Calculated properties

## Ta2ZrN3 (space group Ima2)
revTPSS results
average DOS within approximately ±0.4 eV of the Fermi level: 0.247 states/eV per atom

## NaBiSeTe (space group R3m)
HSE06 results
theoretical VBM–CBM gap: 1.73 eV

## SrGeF6 (space group Fm-3m)
PET-MAD-S 1.6 (machine-learned potential) results
minimum optical phonon frequency ω_min at the Γ point (imaginary modes negative): -32.15 cm^-1

## A15 Nb3Bi
r²SCAN results
bulk modulus B: 169 GPa

## Cd3STe2 (space group Imm2), under biaxial strain of -3% in the (001) plane, other dimensions fixed
Stillinger-Weber (force field) results
strain-induced change in total energy: 18.43 meV per atom
average in-plane stress (tensile positive): -3.381 GPa

## face-centered cubic Pt, +3% axial strain in the [111] direction
WC results
average DOS within approximately ±0.2 eV of the Fermi level: 1.788 states/eV per atom
average band velocity magnitude at E_F: 4.231 10⁵ m/s
isotropically averaged Drude plasma energy: 8.750 eV
Drude plasma frequency for light polarized in the basal plane: 9.025 eV
unscreened plasma frequency along c: 8.173 eV
orientation-averaged ρλ product: 3.622 10⁻¹⁶ Ω m²
experiment: unstrained Pt (Fm-3m): plasma energy 6.6 eV (300 K, infrared Drude fit), plasma energy 5.1 eV

## GeBi4Te7 (space group P-3m1), strained +4.5% in shear between [1-100] and [0001]
BEEF-vdW results
strain-induced change in total energy: 3.657 meV per atom
tangential stress: 0.745 GPa

## ω-Fe (space group P6/mmm)
HSE06 results
atomic volume: 13.0 A^3/atom
experiment: Fe (Im-3m): volume 11.76 Å³/atom (298 K, diffraction)

## RbKPb2Sb2 (space group P4mm)
r²SCAN results
atomic volume: 40.2 A^3/atom

## CsCaSbCl6 (space group P312)
HSE06 results
theoretical VBM–CBM gap: 4.43 eV

## Sc3As2S (space group Immm), under 10 GPa
r²SCAN results
a: 3.701 Å
lattice constant b: 5.240 Å
cell length c: 11.10 Å
volumetric mass density: 4.886 g/cm^3
nearest-neighbor distance averaged over all atoms: 2.610 Å
shortest Sc nearest-neighbour distance: 2.600 Å

## Pt4S2Se5Te (space group P3m1)
r²SCAN+D3(BJ) results
remark: without LO-TO splitting
highest optical phonon frequency at Γ: 313 cm^-1

## AgInTe2 (space group I-42m), under biaxial strain of +1% in the (110) plane, other dimensions fixed
evGW0@r²SCAN results
theoretical VBM–CBM gap: 1.89 eV
experiment: unstrained AgInTe2 (I-42d): band gap 1.0 eV

## Mg3PBr3 (space group Pm)
PBEsol results
atomic volume: 29.4 A^3/atom

## Y4NO3 (space group Pm-3m)
PBEsol results
minimum optical phonon frequency ω_min at the Γ point (imaginary modes negative): 167.1 cm^-1
e-ph coupling constant: 0.540
electronic MFP λ_e (T = 300 K): 6.749 nm

## ZrIrLiAl (space group F-43m), with the lattice vectors of ZrIrCuAl
PBEsol results
average DOS within approximately ±0.2 eV of the Fermi level: 0.929 states/eV per atom
average band velocity magnitude at E_F: 2.524 10⁵ m/s

## ordered Ge0.5Si0.5C (space group P-6m2), -0.5% axial strain in the [11-20] direction
r²SCAN+rVV10 results
strain-induced change in total energy: 0.577 meV per atom
uniaxial tensile stress (negative in compression): -2.246 GPa

## ordered Sn0.1Si0.9 (space group Imm2)
HSE12 results
harmonic mean of the directional hole effective masses: 0.268 m_0

## Co7Al (space group Fm-3m), +1.5% axial strain in the [001] direction
PET-OMat-S (machine-learned potential) results
remark: without LO-TO splitting
highest optical phonon frequency at Γ: 363 cm^-1

## HfMo5Ge2 (space group P-4m2)
r²SCAN+SOC results
theoretical VBM–CBM gap: 0.00 eV

## half-Heusler ScPtSb, (110) biaxial strain, ε = -3%
r²SCAN results
strain-induced change in total energy: 30.23 meV per atom
average in-plane stress (tensile positive): -7.927 GPa

## L12 VCo3
LDA results
average DOS within approximately ±0.4 eV of the Fermi level: 1.030 states/eV per atom

## W3Al5 (space group Pmmm)
r²SCAN results
average DOS within approximately ±0.2 eV of the Fermi level: 0.462 states/eV per atom

## LaFBr2 (space group P63/mmc), -0.75% axial strain in the [11-20] direction
HSE06+D3 results
minimum optical phonon frequency ω_min at the Γ point (imaginary modes negative): 12.24 cm^-1